At the r2SCAN+U level, CsCoO2 (space group C2/c, No. 15) shows a largest atomic magnetic moment of 2.71 μB, a net magnetization of 0.20 T and an E(lowest non-FM order) − E(FM) of -245 meV per magnetic atom. As measured, CsCoO2 (Cmce) has an ordered moment of 2.628 μB (for Co, 300 K, neutron powder diffraction).

At the DFT (r2SCAN) level, TiIn2Ge (space group I4/mmm, No. 139) (remark: the magnetic order is undecided) shows a largest atomic magnetic moment of 0.27 μB, a net magnetization of 0.04 T, a modulus of the electron spin polarization P(E_F) of 7 % and an E(lowest non-FM order) − E(FM) of 2 meV per magnetic atom.

According to r2SCAN+rVV10, Nb3V3S8 (space group Pmm2) has a largest atomic magnetic moment of 2.06 μB, a net magnetization of 0.00 T and an E(lowest non-FM order) − E(FM) of -145 meV per magnetic atom.

At the DFT (r2SCAN) level, La5GdTh8Pu (space group P3m1, No. 156) shows a largest atomic magnetic moment of 7.85 μB, a net magnetization of 0.00 T, a modulus of the electron spin polarization P(E_F) of 0.00 % and an E(lowest non-FM order) − E(FM) of -6 meV per magnetic atom.